r2SCAN meta-GGA run on CdO5RhSr2 [Immm] finished: average volume per atom = 14 Å3/atom
HSE06 hybrid DFT run on N2STe2Y4 [C2/m], +0.8% axial strain in the [001] direction finished: average volume per atom = 24 Å3/atom
mBEEF run on Zr6ZnBi2 [P-62m] finished: average volume per atom = 22 Å3/atom
DFT (PBEsol) run on Al2As3In3N2 [R3m], (0001)-plane biaxial strain: +2.4% finished: average volume per atom = 21 Å3/atom
DFT (PBEsol) run on ordered Cd0.5Zn0.5Se0.25Te0.75 [P-4m2] finished: average volume per atom = 29 Å3/atom
PET-OMat-S+D3(BJ) (machine-learned potential) run on sulphur dioxide (SO2) [Aea2], +1.6% axial strain in the [100] direction finished: average volume per atom = 18 Å3/atom; vs experiment: unstrained SO2 (Aea2): volume 18.45 Å³/atom (143 K, diffraction)
r2SCAN+D3(BJ) run on C2N4O4Te3 [C2/c], under 1.5 GPa finished: average volume per atom = 16 Å3/atom
SCAN+rVV10 run on ZrSnPtS6 [P-31c] finished: average volume per atom = 22 Å3/atom
SCAN+rVV10 run on Al8Ge [I4/mmm] finished: average volume per atom = 16 Å3/atom
MACE-MPA-0 (machine-learned potential) run on Pb3S2Te [P-3m1], P-3m1 order with 33% unlike pairs finished: average volume per atom = 30 Å3/atom
DFT (PBEsol) run on C3Ge3Si4 [Cm], under 12 GPa finished: average volume per atom = 13 Å3/atom
r2SCAN meta-GGA run on L12 TiIr3 [Pm-3m], at 4 GPa finished: average volume per atom = 14 Å3/atom; vs experiment: TiIr3 (Pm-3m) at ambient pressure: volume 14.21 Å³/atom (diffraction)
PET-MAD-S 1.6 (machine-learned potential) run on magnesium boron nitride (Mg3BN3) [P4/mmm] finished: average volume per atom = 11 Å3/atom; vs experiment: Mg3BN3 (P63/mmc): volume 12.46 Å³/atom (diffraction)
SevenNet-l3i5 (machine-learned potential) run on Sc4RuCo [I422], at 6 GPa finished: average volume per atom = 19 Å3/atom
PET-OMat-S (machine-learned potential) run on zinc-blende Si0.5Ge0.5 finished: average volume per atom = 22 Å3/atom
r2SCAN+D3(BJ) run on chlorine (Cl) [Fmmm] finished: average volume per atom = 29 Å3/atom; vs experiment: Cl (Cmce): volume 29.05 Å³/atom (diffraction)